compound	space group	case	functional	remark	result	experiment
triclinic Co2Ni3Pt5Cu6	P1	-	MACE-MPA-0 (machine-learned potential)	-	transverse speed of sound in a polycrystal 2.221 km/s; elastic Debye temperature 315.4 K	-
trigonal BaSi2	P-3m1	-	DFT-r2SCAN	-	volume 25.5 Å³ per atom	volume 25.20 Å³/atom (diffraction)
triclinic NaNiAsO4	P-1	neutral As monovacancy (V_As), 42-atom host supercell	DFT-HSE06	-	calculated widest gap near the Fermi level 2.227 eV; calculated gap between filled and empty levels 2.227 eV; net spin moment of the cell 13 μB; largest spin moment on one atom 1.756 μB	-
rhombohedral In3Al3PAs5	R3	neutral interstitial Al (Al_i), 24-atom supercell, referenced to the pure elements	DFT (LDA)	doubtful: it includes the strain energy of another functional's geometry	formation energy 1.97 eV	-
Ca2CuO3	Immm	-	r2SCAN+SOC	-	density of states within about 0.4 eV of the Fermi level 0.123 states/eV per atom	-
orthorhombic ordered Mg0.5Cd0.5S	Pmc21	-	DFT (LDA)	doubtful: it includes the strain energy of another functional's geometry	formation energy -1.09 eV per atom	-
trigonal Cs2LiCrI6	P-3m1	neutral interstitial I (I_i), 30-atom host supercell	DD-r2SCANH	-	calculated gap between filled and empty levels 1.889 eV; net spin moment of the cell 10 μB; largest spin moment on one atom 3.330 μB	-
tetragonal Sc2Pt9Ni	P4/mmm	Pt-site Au (Au_Pt) (site 1 of 4), substitution level 1/18	HLE17	doubtful	net spin moment of the cell 2.698 μB; largest spin moment on one atom 0.865 μB	-
MoSiC2	R3m	(11-20) surface, 9.3 Å film	DFT (LDA)	-	work function 4.84 eV	-
monoclinic Ti4CrCN4	C2/m	neutral N monovacancy (V_N) (next to 1 Cr and 5 Ti), 30-atom host supercell	DFT-PBEsol	not the ground state	mean outward shift of the defect site's first shell of neighbours 0.088 Å; largest shift of a host atom 0.107 Å	-
Pd4Ag5	I4/mmm	(001) surface, 6.0 Å film	DFT-r2SCAN	doubtful: the k-mesh, or the interpolation on it, may be too coarse	work function 4.64 eV	-
SbBO3	-	Sb-site Ti (Ti_Sb) in a sheet, substitution level 1/6	DFT (LDA)	doubtful	electron affinity 3.20 eV	-
BaCaAsF	-	film with its surfaces parallel to the (101) planes, thickness ≈ 8 Å, indices referred to the ordered cell	sX-LDA	-	ionization potential 3.73 eV	-
Ga3Al2NP4	-	(010) film, about 8 Å thick (on the ordered crystal's own axes)	HSEsol	-	calculated smallest direct gap 2.294 eV	-
MgZn5S3Se3	Cm	neutral Se vacancy (site 1 of 3), 36-atom cell	DFT-HSE06	-	mean outward shift of the defect site's first shell of neighbours -0.231 Å; largest shift of a host atom 0.615 Å	-
trigonal Cr2TiW2N5	P3m1	-	DFT-PBEsol	-	lattice constant a 2.795 Å; lattice constant c 13.49 Å	-